Calculated properties

SCAN gives In3YLa2Te6 (C2/m, #12) (remark: doubtful: it includes the strain energy of another functional's geometry) an energy of formation of -1.15 eV per atom.
PBEsol gives Rb2Li2SeTe (P4mm) a mean electron mass of 0.25 electron masses.
HSE06 gives ZrO2 (zirconium dioxide) (Pbcn, #60) an energy of formation of -3.62 eV per atom. In experiments on ZrO2 (α, monoclinic, P21/c), the formation enthalpy is -263.04 kcal/mol (single crystal, 298.15 K).
MACE-MPA-0 (machine-learned potential) predicts that PuCsCO5 (P63/mmc, #194) has a lowest optical phonon at the zone centre (negative if imaginary) of 34.76 cm⁻¹.
PBEsol predicts that Al2CuCoIr2Ti2 (P-4m2, #115) (up-up-down spin configuration) has a density of states within about 0.4 eV of the Fermi level of 0.579 states/eV per atom, a spin polarisation near the Fermi level of 5.98 %, a largest spin moment on one atom of 0.998 μB and an energy relative to the parallel start of 19.44 meV per Co atom.
SCAN+rVV10 gives ZrMgK2Se3S (P1, #1) (remark: doubtful: it includes the strain energy of another functional's geometry) an energy relative to the Pm order of 4.603 meV/atom.
PBEsol gives Ni5AgCo2 (P2, #3) (biaxial ε_∥ = +0.75%, (001) plane) a density of states within about 0.2 eV of the Fermi level of 1.277 states/eV per atom, a spin polarisation near the Fermi level of -73.57 %, a largest spin moment on one atom of 1.720 μB, an energy relative to the unstrained cell of 1.478 meV/atom and a mean in-plane stress, positive in tension of 2.976 GPa.
EV93 predicts that MnBaSb2 (P4/nmm, #129) (same cell size and shape as SrMnSb2) has a largest spin moment on one atom of 3.818 μB. Experiment gives MnBaSb2 (I4/mmm) an ordered moment of 3.95 μB (for Mn, at 4 K, by neutron diffraction, on a single crystal).